Calculated properties

[r2SCAN+rVV10] HfPb2O6 [P21/c, No. 14]: atomic volume = 12.7 Å^3/atom
[r2SCAN+rVV10] CrBi4GdGe6Te15 [P3, No. 143]: atomic volume = 30.4 Å^3/atom
[r2SCAN+U] Sr2TbMoO6 [C2/m]: atomic volume = 14.1 Å^3/atom
[r2SCAN+rVV10] Ge31TcTe8Se24 [R3m, No. 160]: atomic volume = 24.2 Å^3/atom
[DFT (r2SCAN)] AuTa2B [Cmcm, No. 63]: atomic volume = 14.3 Å^3/atom
[r2SCAN+D4] arsenic selenide [P-1, No. 2]: atomic volume = 28.2 Å^3/atom; vs experimental value: As2Se3 (P21/c): volume = 25.93 Å³/atom (diffraction)
[DFT (r2SCAN)] ordered Ta4Se0.5S0.5 [C2/m, No. 12]: atomic volume = 18.3 Å^3/atom
[r2SCAN+U] Mn7Mg8CuO24 [P-1, No. 2]: atomic volume = 9.7 Å^3/atom